Computed values

Crystal & Space group & Case & Method & Remark & Result & experiment \\
\hline
orthorhombic LISe & - & (010) slab, film 8.6 angstroms in thickness & PBE0@PBE & - & ionization energy 7.1 eV & - \\
monoclinic Li₃Al₂GaO₆ & No. 12 & - & r²SCAN+D3(BJ)-ATM & - & bulk modulus 155 GPa & - \\
orthorhombic Ca₂PbO₄ (calcium orthoplumbate) & No. 55 & (010) slab, film 4.9 angstroms in thickness & r2SCAN & - & calculated smallest valence-to-conduction band gap at the same k-point 2.273 eV & - \\
hexagonal Ta₂VN₃ & No. 189 & (10-11) slab, film 9.6 angstroms in thickness & r2SCAN & - & calculated electronic band gap 0.0 eV & - \\
trigonal Ba₂SrSi₆N₂O₁₂ & No. 143 & - & r2SCAN & - & formation energy from the elements -3.0 eV per atom & - \\
trigonal TiMoS₂Se₂ & No. 156 & As(S) center (next to 3 Mo), doped with 12.5% arsenic & r²SCAN+D3(BJ) & - & lattice constant a 3.337 Å; unit-cell parameter c 12.32 Å; mean dopant-site bond length (CN = 3) 2.527 Å; relative change in volume per atom 0.090 % & - \\
tetragonal FeGa₃ (iron trigallide) & No. 136 & - & SCAN & doubtful: it includes the strain energy of another functional's geometry & formation energy from the elements -0.2 eV per atom & formation enthalpy -99.2 kJ/mol (powder, 298 K, direct synthesis calorimetry) \\
orthorhombic MgSn₃O₄ & No. 25 & atomically thin sheet, 1-layer-thick film & LDA & - & formation energy from the elements -1.7 eV per atom & - \\
rhombohedral CsGeBr3 & R3m & (11-20) surface, 4.0 Å film & PBE+D3 & - & electron affinity (EA) 2.8 eV & - \\
Fe3Ni2 & - & (0001) film, about 8 Å thick ({111} on the underlying cubic axes), with Mo for the outermost Fe & PBE & doubtful & magnetic moment per atom 0.8 μB/atom & - \\
orthorhombic LaAg₂ & No. 74 & Mg(Ag) center, substitution level 1/16 & PBEsol & - & lattice constant a 4.798 Å; b-axis length 7.152 Å; unit-cell parameter c 8.182 Å; mean dopant-site bond length (CN = 10) 3.148 Å; relative change in volume per atom 0.607 % & - \\
B2 ScAg & Pm-3m & - & PBE & - & atomic volume 20 Å³ per atom & volume 19.86 Å³/atom (diffraction) \\
orthorhombic NiGe & Pnma & - & PBE & - & atomic volume 14 Å³ per atom & volume 13.40 Å³/atom (diffraction) \\
orthorhombic SrCa₂F₆ & No. 71 & (110) slab, film 6.5 angstroms in thickness & PET-MAD-S 1.6+D3(BJ) (machine-learned potential) & - & surface energy γ 0.6 J m⁻² & - \\
orthorhombic BN (boron nitride) & No. 42 & atomically thin sheet, 1-layer-thick film & LDA & - & calculated electronic band gap 4.6 eV & BN (hexagonal, P63/mmc): band gap 5.9 eV (monolayer, 298 K, approximate value) \\
Bi4S3Se3 & C2/m & sheet, 1 layer & PBE+D3 & - & ionization energy 6.1 eV & - \\
rhombohedral GaAlO₃ & No. 148 & (10-11) slab, film 8.1 angstroms in thickness & LDA & doubtful: it includes the strain energy of another functional's geometry & surface energy γ 2.3 J m⁻² & - \\
monoclinic VSn₄S₁₀ & No. 12 & atomically thin sheet, N = 2 layers & r2SCAN & - & magnetic moment per atom 0.1 μB/atom & - \\
trigonal InGaAlAs₃ & No. 156 & (11-20) slab, film 8.3 angstroms in thickness & LDA & - & electron affinity (EA) 4.1 eV & - \\
orthorhombic MgAlB₄ & No. 71 & V(Al)⁰ center, 24 atoms/cell & rev-vdW-DF2 & - & N(E) within ~0.4 eV of E_F 0.212 states/eV per atom & - \\
triclinic ordered KLi₄Ta₀.₅Nb₀.₅O₅ & No. 1 & - & PBE & doubtful: it includes the strain energy of another functional's geometry & formation energy from the elements -2.2 eV per atom & - \\
rhombohedral CoNiSi₄ & No. 166 & (11-20) slab, film 5.7 angstroms in thickness & vdW-DF-C09 & - & N(E) within ~0.2 eV of E_F 0.572 states/eV per atom & - \\
monoclinic Nb₂Si₃C₅ & No. 8 & V(C)⁰ center (site 2 of 3), 30-atom simulation cell, with respect to the elemental phases & PET-OMat-S (machine-learned potential) & - & defect formation energy 0.8 eV & - \\
orthorhombic PtIrSi₂ & No. 31 & (100) slab, film 5.3 angstroms in thickness & revPBE & - & calculated electronic band gap 0.0 eV & - \\
rhombohedral ordered Hf₀.₅Ti₀.₅C & No. 166 & (11-20) slab, film 4.8 angstroms in thickness & PBE & - & surface energy γ 3.6 J m⁻² & - \\
rhombohedral MgPbSSe & No. 160 & (11-20) slab, film 8.1 angstroms in thickness & HSE06@PBE & - & electron affinity (EA) 3.1 eV & - \\
rhombohedral LiMoC₂ & No. 166 & (11-20) slab, film 9.2 angstroms in thickness & r2SCAN & - & mean NN distance 1.994 Å; film thickness measured between the outermost atomic centers 7.896 Å; shortest interatomic distance d_min 1.877 Å & - \\
CaF2 & Pnma & (001) surface, 3.5 Å film & PBEsol & - & calculated electronic band gap 7.5 eV & bulk CaF2 (Fm-3m): band gap 12.6 eV \\
monoclinic RuNi₃N & No. 12 & (010) slab, film 5.9 angstroms in thickness & r²SCAN+rVV10 & doubtful: it includes the strain energy of another functional's geometry & surface energy γ 2.5 J m⁻² & - \\
rhombohedral SnSi₆C₇ & No. 160 & Ga(Si) center (site 5 of 6), doped with 5.56% gallium & PBEsol & - & lattice constant a 3.152 Å; unit-cell parameter c 54.60 Å; mean dopant-site bond length (CN = 4) 2.005 Å; relative change in volume per atom 0.764 % & - \\
C14 Mg2Y & P63/mmc & neutral Y-on-Mg antisite (site 2 of 2), 36-atom cell, Y-rich & PBE & doubtful: it includes the strain energy of another functional's geometry & defect formation energy 0.5 eV & - \\
CuPt-ordered Ga₀.₅Al₀.₅As & No. 160 & (11-20) slab, film 4.0 angstroms in thickness & HSE06@PBE & - & calculated smallest valence-to-conduction band gap at the same k-point 2.557 eV & - \\